Calculated properties

Within DFT-r2SCAN, bismuth tungsten oxide (Bi$_{2}$WO$_{6}$) (space group C2/m) (-2% (100) biaxial strain) is found to have an average volume per atom of 13.6 A^3/atom. When unstrained Bi2WO6 (C2/m) is measured, the volume is 14.40 Å³/atom (diffraction).

Within r2SCAN+D3(BJ)-ATM+SOC, YPd$_{4}$Cu$_{2}$Si (space group R$\bar{3}$m) is found to have an average volume per atom of 15.1 A^3/atom.

Cs$_{2}$TaOI$_{5}$ (space group I4mm) was studied in DFT (LDA), where its reciprocal of the direction-averaged inverse hole effective mass equals 0.593 m0.

K2Au2ZrTe4 (space group C2) was studied in DFT-r2SCAN, where its frequency of the highest optical mode at Γ in the computed cell equals 247.9 1/cm.

ZrTiSe$_{4}$ (space group P2/m) (-1% uniaxial strain parallel to [010]) was studied in rVV10, where its average volume per atom equals 24.2 A^3/atom. Measurements on unstrained ZrTiSe4 (P2/m) find a volume of 23.13 Å³/atom (diffraction).

Within LDA (VWN), layered LiTiS2 (space group P-3m1) is found to have a theoretical band gap E$_{g}$ of 0.00 eV.

Within PBEsol+SOC, Na2OsCl6 (space group R-3) (-1.5% biaxial strain in the (0001) plane, other dimensions held) is found to have a net magnetic moment μ of 0.17 μB/atom.

eta2-AlCu (space group C2/m) (+1.5% biaxial strain in the (001) plane) was studied in DFT-r2SCAN, where its longest center-to-vertex distance in the Cu coordination polyhedron equals 2.714 Å and its lattice strain perpendicular to the (001) planes equals -0.937 %.